Calculated properties

Boltzmann equation in the hybrid HSE06, with Li's mass set to 1 run on γ-lithium metaborate, temperature: 300, grain: 20, mass of: Li, mass: 1.0 finished: mean lattice thermal conductivity in grains of 20 nm at 300 K by the Boltzmann equation in HSE06, with one element's mass changed = 18.02 W/(m K)
DFT (r2SCAN) run on thallium trifluoride (space group R-3c) finished: volume = 15.7 Å³ per atom [observed: TlF3 (Pnma): volume = 12.25 Å³/atom (diffraction)]
a learned potential, on a structure that the potential relaxed and DFT didn't run on KBiTi2O6 (space group P4/mmm) finished: volume by a learned potential, on a structure that it relaxed and DFT didn't = 11.66 Å³ per atom, formation energy by a learned potential, on a structure that it relaxed and DFT didn't = -2.564 eV per atom, energy above rivals by a learned potential, on a structure that it relaxed and DFT didn't = 69 meV per atom
HSE06+D3 run on boron monoselenide (space group P-3m1) finished: computed least direct gap = 3.91 eV, computed band gap with spin-orbit coupling = 2.47 eV, density = 4.78 g/cm³, energy above competing phases = 15 meV/atom
Boltzmann equation in PET-MAD, on a structure that the potential relaxed and DFT didn't run on Tl2Ag2Mo9Se11 (space group C2/c), temperature: 300 finished: share of the lattice thermal conductivity that is tunnelling between modes at 300 K by the Boltzmann equation in a learned potential = 67.12 %, share of the heat-carrying phonons' scattering that is by four-phonon collisions at 300 K by the Boltzmann equation in a learned potential = 13.0 %, free path beyond which half of the heat is carried at 300 K by the Boltzmann equation in a learned potential = 1.0 nm, lattice thermal conductivity along a at 300 K by the Boltzmann equation in a learned potential = 0.26 W/(m K), lattice thermal conductivity along b at 300 K by the Boltzmann equation in a learned potential = 0.23 W/(m K), lattice thermal conductivity along c at 300 K by the Boltzmann equation in a learned potential = 0.33 W/(m K)
r²SCAN+rVV10 run on As2Se3 (space group C2/m), (100) surface finished: ionization potential = 5.28 eV
DFT (r2SCAN) run on BeAl2TiO6 (space group Pnma) finished: energy of formation = -3.27 eV per atom
r²SCAN+rVV10 run on BeSeO4 (space group I-4) finished: volume = 12.4 Å³ per atom
r²SCAN+rVV10 run on KNaMg2H2F4 (space group Cmmm) finished: energy of formation = -2.47 eV per atom
DFT (r2SCAN) run on Pr2ZnNiO6 (space group P21/c) finished: bulk modulus = 162 GPa
DFT (r2SCAN) run on magnesium tungsten oxide (space group Cmmm) finished: density = 6.81 g/cm³, energy above competing phases = 149 meV/atom, cohesive energy = 6.01 eV/atom [observed: MgWO4 (P2/c): density = 6.89 g/cm³]
r²SCAN+rVV10 run on Zn4Sb2Te3 (space group P2221), (210) surface finished: surface energy = 0.40 J/m²